In3PAs2 (space group Imm2) / RPBE / calculated band gap E_g 0.00 eV [lab value: In3PAs2 (alloy, F-43m): band gap = 0.7 eV (0 K, transmission edge and photoluminescence)]
SrZrPt2Bi2 (space group R3m), +2.25% biaxial strain in the (0001) plane / RPBE (remark: doubtful) / average DOS within approximately ±0.2 eV of the Fermi level 0.084 states/eV per atom